Simulation summary

Task: estimate the DFT-r2SCAN result for Cu4Pt2Mg6Ba3 in I4/mmm.
Answer: net magnetic moment μ 0.00 μB/atom

Q: What does DFT-r2SCAN give for ordered K0.5Na0.5CdH3 in R32?
A: The net magnetic moment μ is 0.00 μB/atom.

Task: estimate the r2SCAN+D4 result for FeOCl-type titanium nitride iodide.
Answer: net magnetic moment μ 0.00 μB/atom

Task: estimate the DFT-r2SCAN result for CsCl-type MgLu.
Answer: net magnetic moment μ 0.00 μB/atom

Task: estimate the DFT-r2SCAN result for ZnNi4La in P-6m2.
Answer: net magnetic moment μ 0.00 μB/atom

Q: What does r2SCAN+rVV10 give for CuFrCl3 in C2/c?
A: The net magnetic moment μ is 0.00 μB/atom.

Q: What does r2SCAN+rVV10 give for Cu3LiBr3Cl in R3m?
A: The net magnetic moment μ is 0.00 μB/atom.

Task: estimate the r2SCAN+U+rVV10 result for TlVCl3 in P63/mmc.
Answer: net magnetic moment μ 0.00 μB/atom

Q: What does r2SCAN+U give for NiAg2F6 in I-4?
A: The net magnetic moment μ is 0.00 μB/atom.

Task: estimate the r2SCAN+U result for RuCrBa2O6 in P-3m1.
Answer: net magnetic moment μ 0.00 μB/atom

Q: What does r2SCAN+rVV10 give for ReOCl4 in I4?
A: The net magnetic moment μ is 0.00 μB/atom.

Task: estimate the r2SCAN+U+rVV10 result for LaVO3 (lanthanum vanadium trioxide) in C2/c.
Answer: net magnetic moment μ 0.00 μB/atom

Q: What does DFT-r2SCAN give for AgSrSeF in P4/nmm?
A: The net magnetic moment μ is 0.00 μB/atom.

Q: What does r2SCAN+U give for FeBeLaO4 in P63?
A: The net magnetic moment μ is 0.00 μB/atom.

Q: What does DFT-r2SCAN give for Mn2Ni2SiSb in I-42d?
A: The net magnetic moment μ is 1.21 μB/atom.

Q: What does r2SCAN+rVV10 give for ScSiSe3 in P-31m?
A: The net magnetic moment μ is 0.00 μB/atom.

Q: What does DFT-r2SCAN give for Ga3Os2Y in Cmmm?
A: The net magnetic moment μ is 0.00 μB/atom.

Task: estimate the DFT-r2SCAN result for Tl3Gd7C2 in Cmmm.
Answer: net magnetic moment μ 4.26 μB/atom

Q: What does DFT-PBE give for MgH2P2O5 in Pm?
A: The net magnetic moment μ is 0.00 μB/atom.

Measurements on NaFeO2 (R-3m) find a saturation moment per atom of 1.25 μB (in a saturating field, pulsed-field magnetization to 25 T).
Task: estimate the r2SCAN+U result for NaFeO2 (sodium ferrite) in P21/c.
Answer: net magnetic moment μ 0.00 μB/atom

Q: What does r2SCAN+rVV10 give for RhMn2Cl6 in Pnnm?
A: The net magnetic moment μ is 0.00 μB/atom.

Task: estimate the DFT-r2SCAN result for VRh2CrO6 in R3.
Answer: net magnetic moment μ 0.50 μB/atom

Q: What does r2SCAN+U give for NiNa3O4 in Pmn21?
A: The net magnetic moment μ is 0.62 μB/atom.

Q: What does DFT-r2SCAN give for VLaSrO4 in I4mm?
A: The net magnetic moment μ is 0.00 μB/atom.

Q: What does DFT-r2SCAN give for PbTh in P6322?
A: The net magnetic moment μ is 0.00 μB/atom.

Task: estimate the DFT-r2SCAN result for Rb2Si4O9 in R-3m.
Answer: net magnetic moment μ 0.00 μB/atom

Q: What does DFT-r2SCAN give for MnCaNaO4 in Fdd2 (remark: the magnetic order is undecided)?
A: The net magnetic moment μ is 0.29 μB/atom.

Q: What does DFT-PBEsol give for CaNaCl3 in Cmcm?
A: The net magnetic moment μ is 0.00 μB/atom.

Task: estimate the r2SCAN+rVV10 result for Na2AuP in Cmcm.
Answer: net magnetic moment μ 0.00 μB/atom

Task: estimate the DFT-r2SCAN result for ZnPtC2N2 in Cmc21.
Answer: net magnetic moment μ 0.00 μB/atom

Q: What does DFT-PBE give for CuOs3Ta6 in R3m?
A: The net magnetic moment μ is 0.00 μB/atom.

Q: What does DFT-HSE06 give for FeSr2SbO6 in C2/m?
A: The net magnetic moment μ is 0.00 μB/atom.